Computed values

DFT-PBEsol gives Sr<sub>2</sub>SnO<sub>4</sub> (strontium orthostannate) [No. 64] a calculated widest gap in the density of states around E<sub>F</sub> of 2.983 eV and a calculated HOMO-LUMO energy gap ΔE<sub>HL</sub> of 2.983 eV. In experiments on it, the optical gap is 4.6 eV (roughly, at an unstated temperature, by optical absorption).

hybrid DFT (HSE06) gives a neutral Sn-on-Pb antisite in Pb2CdSn2S5 [C2/m] (30-atom cell, from the pure elements) (remark: doubtful: the cells may differ in a second way, such as a distortion that only some of them made, so their differences needn't come from the stated change) a formation energy E<sub>f</sub> of 0.32 eV.

PBE0 predicts that the Co<sub>Ga</sub> defect in corundum-type gallium oxide (on 1 of 16 sublattice sites) has a calculated widest gap in the density of states around E<sub>F</sub> of 5.426 eV and a calculated HOMO-LUMO energy gap ΔE<sub>HL</sub> of 5.426 eV. As measured, undoped Ga2O3 (α, corundum, R-3c) has a band gap of 5.1 eV.

DFT (r2SCAN) predicts that the (110) surface of ZnAl3 [P4/mmm] (4.0 Å film) has a surface energy σ of 1.08 J m-2.

DFT (LDA) gives the Al<sub>2</sub>CGa (10-10) surface [No. 194] (13.2 Å thin film) a calculated electronic band gap of 0.00 eV.

DFT-PBEsol gives the (100) surface of MgAuZn2 [I-4m2] (12.2 Å film) a surface energy σ of 1.05 J m-2.

DFT (r2SCAN) predicts that the CuIn<sub>4</sub> (001) surface [No. 125] (11.5 Å thin film) (remark: doubtful) has an E<sub>vac</sub> − E<sub>F</sub> of 3.87 eV.

DFT (r2SCAN) gives Pd<sub>3</sub>Pt<sub>3</sub>Zn [No. 176] a unit-cell edge length a of 7.251 Å and a cell parameter along the c axis of 4.590 Å.